Calculated properties

alpha′-Ag3In (space group No. 221), -1% uniaxial strain along [111] | HISS (remark: doubtful: the k-mesh, or the interpolation on it, may be too coarse; without LO-TO splitting) | top zone-centre optical mode 151 1/cm
Ti3HfC2N2 (space group No. 65) | HSE06 hybrid DFT | N(E) within ~0.2 eV of E_F 0.270 states/eV per atom
MgZnC4N4S4 (space group I-4) | r2SCAN+rVV10+SOC (remark: doubtful: it relaxed to a cell whose proportions differ from the given one's by over 8%) | ΔE_f -0.21 eV/atom
Ba2PdO4 (space group No. 65) | WC (remark: without LO-TO splitting) | top zone-centre optical mode 477 1/cm
Sc2Ga3N5 (space group No. 44) | r2SCAN+rVV10 | theoretical band gap 2.88 eV
Tl3TaTe4 (space group I-43m) | r2SCAN meta-GGA | frequency of the lowest Γ-point optical mode (negative values denote imaginary frequencies) 24.42 1/cm
MgYAuGa (space group No. 216) | BEEF-vdW | frequency of the lowest Γ-point optical mode (negative values denote imaginary frequencies) 87.76 1/cm
Li2AlInSe4 (space group No. 82) | SOGGA11 | hole eff. mass (directional harmonic avg.) 0.762 m0
Hg3AsClI2 (space group No. 6) | r2SCAN meta-GGA | D_calc 6.818 g cm⁻³ | mean distance to the closest neighbouring atom 2.649 Å | lattice parameter along the a axis 6.895 Å | b lattice parameter 4.666 Å | cell parameter along the c axis 7.418 Å | β angle of the conventional unit cell 99.63 °
ScNi4Au (space group F-43m), +3.6% uniaxial strain along [111] | r2SCAN+SOC | N(E) within ~0.2 eV of E_F 0.961 states/eV per atom | strain energy 11.30 meV atom⁻¹ | uniaxial stress σ (positive in tension) 7.820 GPa
LaPt3B (space group No. 99) | PET-OMAD-S (machine-learned potential) | ΔE_f -0.84 eV/atom
CdPbBr6 (space group No. 148) | HSE06 hybrid DFT | ΔE_f -0.65 eV/atom
CsLiAuBi (space group No. 40) | r2SCAN meta-GGA | volume per atom 36.4 Å³ per atom
kesterite Ag2ZnSnTe4 | r2SCAN meta-GGA | frequency of the lowest Γ-point optical mode (negative values denote imaginary frequencies) 29.22 1/cm
GaAl2P3 (space group P3m1), -3.6% biaxial strain in the (0001) plane | r2SCAN meta-GGA | lattice parameter along the a axis 3.726 Å | cell parameter along the c axis 9.638 Å | D_calc 3.104 g cm⁻³ | mean distance to the closest neighbouring atom 2.315 Å | shortest Al nearest-neighbour distance 2.314 Å | longest Al–neighbour distance in the first coordination sphere 2.363 Å
KHg2BSe2S2 (space group No. 31) | HSE06 hybrid DFT (remark: doubtful) | theoretical lowest direct band-gap energy E_dir 1.007 eV
Rb2AgZrOF5 (space group No. 107), on the lattice of Rb2NaZrOF5 | r2SCAN meta-GGA (remark: without LO-TO splitting) | top zone-centre optical mode 793 1/cm
CaZnBiH (space group No. 156) | GGA-PBEsol | volume per atom 20.0 Å³ per atom
Sc2HfTe4 (space group No. 65), +1% biaxial strain in the (001) plane | WC | N(E) within ~0.2 eV of E_F 0.626 states/eV per atom
MgAg2Cu (space group No. 139) | vdW-DF3-opt1 | N(E) within ~0.2 eV of E_F 0.293 states/eV per atom | mean carrier speed at the Fermi energy 12.15 10⁵ m/s
MgZnGe2As4 (space group No. 82) | HSE06 hybrid DFT | theoretical lowest direct band-gap energy E_dir 1.174 eV | hole eff. mass (directional harmonic avg.) 0.163 m0
NbNi4 (space group No. 87) | GGA-PBEsol | (ρλ)_ab 12.23 10⁻¹⁶ Ω m² | (ρλ)_c 11.89 10⁻¹⁶ Ω m² | Poisson's ratio ν_H in the Hill approximation 0.342 | longitudinal wave velocity of the polycrystalline aggregate 6.027 km/s | v_t (polycrystal) 2.953 km/s | Θ_D (elastic) 435.9 K
In2Al2NSb3 (space group No. 156) | r2SCAN meta-GGA | ΔE_f 0.02 eV/atom
3C-AlN, +1.5% uniaxial strain along [111], other dimensions held | PBE0 | theoretical lowest direct band-gap energy E_dir 6.320 eV [experiment: AlN (F-43m): smallest direct gap 5.93 eV (film, spectroscopic ellipsometry)]
Ba2Cu2HfSeS4 (space group No. 12) | GGA-PBEsol | isotropic shear modulus μ (Hill approximation) 30.36 GPa | E_VRH 77.52 GPa | maximum zone-centre phonon frequency ω_max of the modelled cell 321.6 1/cm | excess enthalpy over a mechanical mixture of C2/m Ba2Cu2HfS5 and C2/m Ba2Cu2HfSe5 12.08 meV atom⁻¹ | Poisson's ratio ν_H in the Hill approximation 0.277 | longitudinal wave velocity of the polycrystalline aggregate 4.070 km/s
MgZn2SeTe2 (space group No. 44) | MN15 | theoretical lowest direct band-gap energy E_dir 3.521 eV
CaPd3ZnAl (space group No. 10) | PET-OMat-S (machine-learned potential) | compression modulus 98 GPa
3R delafossite YCuO2 | HSEsol | theoretical band gap 3.91 eV [experiment: YCuO2 (phase not stated): optical gap 3.5 eV]
CsIF (space group No. 139) | GGA-PBEsol | ΔE_f -1.91 eV/atom
Cs2HfBr2I4 (space group C2/m) | r2SCAN meta-GGA | volume per atom 43.1 Å³ per atom
ZrWSi (space group No. 62) | r2SCAN meta-GGA | volume per atom 16.8 Å³ per atom
AlSe (space group No. 12) | RS-DDH | theoretical band gap 2.20 eV